## CoFe5Si2 [P-4m2, No. 115]
r2SCAN results
remark: doubtful
E_form: -0.27 eV atom⁻¹

## ReO3-type iron trifluoride [Pm-3m, No. 221], spin spiral with a rotation angle of 90°
r2SCAN results
largest atomic spin magnetic moment: 4.068 Bohr magnetons
total energy with respect to the ferromagnetically initialised state: -41.11 meV per Fe atom
lab value: FeF3 (Fd-3m): ordered moment = 3.32 μB (for Fe, by neutron scattering)

## CsIF2 [P63/mmc, No. 194]
PET-MAD-S 1.6 (machine-learned potential) results
E_form: -2.10 eV atom⁻¹

## TlWF6 [R-3, No. 148]
r2SCAN results
near-Fermi-level density of states (DOS, window half-width ≈ 0.2 eV): 2.009 states/eV per atom

## Sn3Y [P4/mmm, No. 123], keeping the NpSn3 lattice
PBEsol results
near-Fermi-level density of states (DOS, window half-width ≈ 0.4 eV): 0.477 states/eV per atom
highest zone-center phonon frequency of the computed cell: 169.5 1/cm

## VCaI4 [P2/m, No. 10]
HSE06+D3(BJ) results
net spin moment: 0.50 μB per atom

## Bi2MgO6 [P-421m, No. 113]
SCAN results
remark: doubtful: it includes the strain energy of another functional's geometry
E_form: -1.24 eV atom⁻¹

## FeMn5 [Cm, No. 8]
MEAM (force field) results
Hill shear modulus: 36.30 GPa
aggregate Young's modulus Y (VRH): 100.3 GPa
Poisson's ratio (Hill): 0.382
isotropic aggregate VP: 5.056 km/s
transverse sound velocity vt of the polycrystalline aggregate: 2.211 km/s
Debye temperature from elastic wave velocities: 321.9 K

## lanthanum disilicide (LaSi2) [I41/amd, No. 141], using the CmSi2 lattice constants
r2SCAN results
remark: without LO-TO splitting
maximum zone-center phonon frequency (no LO-TO splitting): 432 1/cm

## InAu4Mn3 [I4/mmm, No. 139]
r2SCAN results
remark: not the ground state
net spin moment: 1.60 μB per atom

## Rh3NiAl6 [Amm2]
HSE06 results
atomic volume: 13.4 A^3/atom

## Lu2ScAgO6 [P-1]
SevenNet-0 (machine-learned potential) results
E_form: -2.73 eV atom⁻¹

## TaW [Cmm2, No. 35]
PBEsol results
near-Fermi-level density of states (DOS, window half-width ≈ 0.2 eV): 0.704 states/eV per atom

## table salt (NaCl) [R3m, No. 160], biaxially strained by -1.5% in the (11-20) plane
r2SCAN results
atomic volume: 28.8 A^3/atom
lab value: unstrained NaCl (Fm-3m): volume = 21.99 Å³/atom (293 K, diffraction)

## RuZrSi [Pnma, No. 62], -2.4% [001] uniaxial strain
SevenNet-0 (machine-learned potential) results
E(ε) − E(0): 2.491 meV/atom
σ_uniaxial (tensile > 0): -1.978 GPa

## PN2F5 [Immm, No. 71]
HSE06+D3 results
calculated minimum direct band gap: 9.294 eV

## stannite ZnAg2SiSe4, biaxially strained by -0.5% in the (001) plane
PBEsol results
E(ε) − E(0): 0.255 meV/atom
direction-averaged in-plane stress σip (positive for tension): -0.283 GPa

## BiIn2IrO8 [Cmmm, No. 65], biaxially strained by +1.6% in the (001) plane
HSE06 results
largest atomic spin magnetic moment: 1.214 Bohr magnetons

## VMgN2 [R-3m, No. 166], AFM, alternating (10-11) planes
HSE06 results
remark: doubtful: the cells may be in different spin or electronic states, so their differences needn't come from the stated change
calculated Eg: 1.06 eV

## InPd3 [Pm-3m, No. 221]
PET-MAD-S 1.6 (machine-learned potential) results
atomic volume: 16.0 A^3/atom

## Co4Ni2Pd3 [Immm]
MACE-MPA-0 (machine-learned potential) results
E_form: 0.06 eV atom⁻¹

## In6N5As [P31m, No. 157]
PET-OMAD-S (machine-learned potential) results
c44: 37.40 GPa
Poisson's ratio (Hill): 0.324
Vickers hardness (empirical model): 6.755 GPa
isotropic aggregate VP: 5.056 km/s
transverse sound velocity vt of the polycrystalline aggregate: 2.580 km/s
Debye temperature from elastic wave velocities: 333.6 K

## MoV2Ge2 [P4/mbm, No. 127]
r2SCAN+D3(BJ)-ATM results
E_form: -0.19 eV atom⁻¹

## Al3Sc2SiGe [P-1, No. 2], biaxially strained by +3% in the (001) plane
PBEsol results
near-Fermi-level density of states (DOS, window half-width ≈ 0.4 eV): 0.320 states/eV per atom
E(ε) − E(0): 18.62 meV/atom
direction-averaged in-plane stress σip (positive for tension): 5.374 GPa

## B2PAs [R3m, No. 160], biaxially strained by -2.4% in the (10-10) plane
WC results
calculated minimum direct band gap: 2.636 eV

## GaCa2Se4 [P21/c, No. 14]
rev-vdW-DF2 results
effective mass of electrons: 0.47 m_0

## pyrite-type iridium dioxide
HSE06 results
Poisson's ratio (Hill): 0.313
isotropic aggregate VP: 6.451 km/s
transverse sound velocity vt of the polycrystalline aggregate: 3.366 km/s
Debye temperature from elastic wave velocities: 529.2 K

## Ge3Bi4 [P-43m, No. 215], pressurized to 2 GPa
PBEsol results
near-Fermi-level density of states (DOS, window half-width ≈ 0.2 eV): 0.189 states/eV per atom

## MgSnPbTe3 [C2, No. 5]
HSE06 results
strong-absorption onset (α = 10 μm⁻¹): 1.552 eV
R(589 nm): 51.58 %
n(589 nm): 5.356
optical constant k at λ = 589 nm: 1.962
n(193 nm): 1.445
optical constant k at λ = 193 nm: 1.960

## BaCuTeF [P4/nmm], on the lattice of BaCuSeF
r2SCAN+D3(BJ) results
calculated Eg: 1.13 eV
lab value: unstrained BaCuTeF (P4/nmm): band gap = 2.3 eV (298 K, bulk)

## Zr5Sb4 [P63/mcm, No. 193], biaxially strained by -2% in the (11-20) plane
r2SCAN results
a: 8.726 Å
c lattice constant: 5.839 Å
mass density: 7.986 g/cm3
average distance from each atom to its closest neighbor: 2.892 Å
shortest Zr–X distance (X in the first shell): 2.849 Å
longest Zr bond length in the first coordination shell: 3.128 Å

## NiFe3N4 [P-43m, No. 215]
HSE06 results
calculated Eg: 0.00 eV